crystal	symmetry	case	theory	remark	result	experiment
fluorite-type strontium dichloride	-	-	r2SCANh	-	C33 74.0 GPa; C44 10.0 GPa; C66 10.0 GPa	C44 = 9.72 GPa (195 K, ultrasonic pulse echo)
cubic stannous telluride	-	-	r2SCAN+rVV10, harmonic	negative for an imaginary frequency, though its stability isn't settled	ωTO(Γ) -30.5 cm-1	zone-centre TO phonon = 3.2 meV (rock salt, 4 K)
Pb₂VO₂(SeO₃)₂Cl	P2₁	-	revTPSS	-	lattice parameter along the a axis 8.418 Å; cell length b 5.313 Å; cell parameter along the c axis 10.785 Å; interaxial angle β 111.98 degrees	a = 8.333, b = 5.317, c = 10.71 Å (single crystal, 293 K, single-crystal X-ray diffraction, on the paper's own axes)
beryllium telluride	F-43m	at the r2SCAN geometry	G₀W₀@r2SCAN	-	computed lowest direct bandgap 5.07 eV	smallest direct gap = 4.1 eV (zinc blende, 300 K, optical reflection)